With r²SCAN, we obtain for neutral interstitial F in RbAgSiF$_6$ [P312, No. 149] (27-atom cell) a calculated widest gap near the Fermi level of 3.710 eV and a calculated gap between filled and empty levels of 0.391 eV.

With GW (G0W0@r2SCAN), we obtain for a Na-for-Li substitution in layered LiRhO$_2$ [R-3m, No. 166] (1 in 13) a calculated widest gap near the Fermi level of 2.981 eV and a calculated gap between filled and empty levels of 2.981 eV.

Calculations on a Ba-for-Cs substitution (5-fold site) in Cs$_3$MnO$_3$ [P1, No. 1] (1 in 12) with r2SCAN+rVV10 yield a calculated widest gap near the Fermi level of 1.106 eV and a calculated gap between filled and empty levels of 0.289 eV.

With DD-r2SCANH, we obtain for a Te-for-I substitution (site 2 of 3) in GeI$_2$ (germanium diiodide) [R-3m, No. 166] (4.17% Te) (remark: doubtful: the moment doesn't fit the electron count, so bands are partly filled on this k-mesh) a calculated widest gap near the Fermi level of 2.060 eV, a calculated gap between filled and empty levels of 0.000 eV, a net spin moment of the cell of 0.500 μB and a largest spin moment on one atom of 0.162 μB. In experiments on undoped GeI2 (P-3m1), the band gap is 2.59 eV (optical measurement).

With HSE06, we obtain for As substituting for Te (site 2 of 2) in Cd4STe3 [Pmn21] (16.7% As) a calculated widest gap near the Fermi level of 1.235 eV and a calculated gap between filled and empty levels of 0.000 eV.

With HSE06, we obtain for a Ga-for-Ge substitution in thortveitite-type scandium pyrogermanate (1 in 6) a calculated widest gap near the Fermi level of 5.023 eV, a calculated gap between filled and empty levels of 0.093 eV, a net spin moment of the cell of 1 μB and a largest spin moment on one atom of 0.402 μB.

Calculations on CdHgZn$_2$Se$_4$ [P1, No. 1] with optPBE-vdW yield a calculated widest gap near the Fermi level of 0.224 eV and a calculated gap between filled and empty levels of 0.224 eV.

With MVS, we obtain for KCu$_2$TaSe$_4$ [Pm, No. 6] a calculated widest gap near the Fermi level of 2.095 eV and a calculated gap between filled and empty levels of 2.095 eV.

With r2SCAN+rVV10, we obtain for a Cl-for-O substitution (site 3 of 3) in LiMgInO$_3$ [Imm2, No. 44] (1 in 15) a calculated widest gap near the Fermi level of 2.857 eV and a calculated gap between filled and empty levels of 0.000 eV.

With r2SCAN+D4, we obtain for neutral H at an interstitial site in K$_2$Na$_2$SSe [P4mm, No. 99] (24-atom cell) a calculated widest gap near the Fermi level of 1.247 eV and a calculated gap between filled and empty levels of 1.247 eV.

With HSE06, we obtain for In$_6$GaPAs$_6$ [Imm2, No. 44] a calculated widest gap near the Fermi level of 0.548 eV and a calculated gap between filled and empty levels of 0.548 eV.

With HSE06, we obtain for TiPdPb [F-43m, No. 216] a calculated widest gap near the Fermi level of 0.597 eV and a calculated gap between filled and empty levels of 0.597 eV.

With HSE06, we obtain for a Te-for-As substitution (next to 3 Al and 1 In) in In$_5$Al$_3$As$_2$Sb$_6$ [Pm, No. 6] (1 in 4) a calculated widest gap near the Fermi level of 0.620 eV and a calculated gap between filled and empty levels of 0.000 eV.

With PBEsol, we obtain for a Sn-for-Ge substitution in Mg$_2$Ge$_2$PAs$_3$ [C2, No. 5] (1 in 8) a calculated widest gap near the Fermi level of 0.876 eV and a calculated gap between filled and empty levels of 0.876 eV.

Calculations on a Nb-for-Ti substitution in MgTiTa$_2$O$_8$ [C2, No. 5] (1 in 4) with DD-RSH-CAM yield a calculated widest gap near the Fermi level of 3.087 eV, a calculated gap between filled and empty levels of 2.463 eV and a net spin moment of the cell of 1 μB.

With HSE06, we obtain for a Ge-for-vanadium substitution in zircon lutetium orthovanadate (1 in 6) a calculated widest gap near the Fermi level of 3.880 eV, a calculated gap between filled and empty levels of 0.649 eV, a net spin moment of the cell of 1 μB and a largest spin moment on one atom of 0.207 μB. As measured, undoped LuVO4 (I41/amd) has a band gap of 3.87 eV (luminescence excitation spectra).

Calculations on a neutral Ga-site vacancy (site 6 of 7) in Ga$_7$P$_4$As$_3$ [Cm, No. 8] (42-atom cell) with PBEsol (remark: doubtful: the moment doesn't fit the electron count, so bands are partly filled on this k-mesh) yield a calculated widest gap near the Fermi level of 0.541 eV and a calculated gap between filled and empty levels of 0.000 eV.

With HSE06, we obtain for a neutral Sb-on-Cd antisite (6-fold site) in Cd$_2$InSbO$_6$ [R3, No. 146] (30-atom cell) a calculated widest gap near the Fermi level of 1.366 eV and a calculated gap between filled and empty levels of 0.000 eV.

With HSE06+D3(BJ), we obtain for the S_i× defect in orthorhombic Mo2NbReS8 [Imm2, no. 44] (simulation box of 24 atoms) (remark: doubtful: the cells may differ in a second way, such as a distortion that only some of them made, so their differences needn't come from the stated change) a calculated widest gap near the Fermi level of 0.630 eV and a calculated gap between filled and empty levels of 0.630 eV.

With HSE06, we obtain for Re substituting for Sr in SrSnO3 [Imma] (1 in 8) (remark: doubtful: the moment doesn't fit the electron count, so bands are partly filled on this k-mesh) a calculated widest gap near the Fermi level of 1.203 eV, a calculated gap between filled and empty levels of 0.000 eV, a net spin moment of the cell of 3.25 μB and a largest spin moment on one atom of 2.244 μB. In experiments on undoped SrSnO3 (perovskite, Pnma), the optical gap is 4.06 eV.

Calculations on an As-for-Se substitution (site 3 of 4) in Ga$_8$Te$_3$Se$_4$S [P1, No. 1] (1 in 8) with HSE06+D3(BJ) (remark: doubtful: the cell isn't fully relaxed) yield a calculated widest gap near the Fermi level of 0.850 eV, a calculated gap between filled and empty levels of 0.000 eV, a net spin moment of the cell of 0.500 μB and a largest spin moment on one atom of 0.114 μB.

With HSE06, we obtain for Ag substituting for Ge in β-Ge3N4 [P63/m] (8.33% Ag) (remark: doubtful) a calculated widest gap near the Fermi level of 1.338 eV.

With B3PW91, we obtain for a neutral W interstitial in YWN3 [Cmcm] (30-atom cell) (remark: doubtful) a calculated widest gap near the Fermi level of 1.400 eV.

Calculations on Se substituting for Cl in BaH2O7Cl2 [C2/c] (1 in 4) with HSE06 yield a calculated widest gap near the Fermi level of 4.710 eV, a calculated gap between filled and empty levels of 2.228 eV, a net spin moment of the cell of 1 μB and a largest spin moment on one atom of 0.209 μB.

Calculations on an I-for-S substitution in Ga$_2$S$_2$Te [I4$_1$md, No. 109] (1 in 16) with HSE06 yield a calculated widest gap near the Fermi level of 1.987 eV and a calculated gap between filled and empty levels of 0.000 eV.

With LC-ωPBE, we obtain for neutral interstitial Cu in BaCuCoF$_6$ [C2, No. 5] (27-atom cell) (remark: doubtful) a calculated widest gap near the Fermi level of 5.757 eV.

With HSE06, we obtain for chalcopyrite silver aluminum sulfide a calculated widest gap near the Fermi level of 3.156 eV and a calculated gap between filled and empty levels of 3.156 eV. In experiments on it, the band gap is 3.13 eV (single crystal, room-temperature gap).

Calculations on a neutral Li interstitial in Ga3B2As5 [Imm2] (70-atom cell) with HSE06 yield a calculated widest gap near the Fermi level of 1.263 eV and a calculated gap between filled and empty levels of 0.000 eV.

With HSE06, we obtain for a neutral Cd vacancy in CdHg3Se2Te2 [R3m] (32-atom cell) a calculated widest gap near the Fermi level of 0.272 eV and a calculated gap between filled and empty levels of 0.000 eV.

With LDA+U, we obtain for a Cd-for-vanadium substitution in Zn$_3$V$_2$O$_8$ (zinc orthovanadate) [Cmce, No. 64] (1 in 4) (remark: doubtful: the moment doesn't fit the electron count, so bands are partly filled on this k-mesh) a calculated widest gap near the Fermi level of 2.367 eV and a calculated gap between filled and empty levels of 0.000 eV. In experiments on undoped Zn3V2O8 (Cmce), the band gap is 2.96 eV (powder, UV-vis absorption edge with integrating sphere).

With HSE06, we obtain for a Cl-for-O substitution in VOF$_2$ (vanadium oxydifluoride) [Pnn2, No. 34] (1 in 8) a calculated widest gap near the Fermi level of 3.118 eV, a calculated gap between filled and empty levels of 3.118 eV, a net spin moment of the cell of 9 μB and a largest spin moment on one atom of 1.595 μB.

Calculations on LiNbO2 [P63/mmc] with DD-PBE0 yield a calculated widest gap near the Fermi level of 2.275 eV and a calculated gap between filled and empty levels of 2.275 eV.